How well do first-principles methods describe LiErS2 (R-3m)?

Lattice constant c: calculated: PBEsol 17.91 Å | measured: 18.63 Å (α-NaFeO2 type, X-ray diffraction); 18.65 Å
Lattice constant a: calculated: PBEsol 3.855 Å | measured: 3.881 Å; 3.875 Å (α-NaFeO2 type, X-ray diffraction)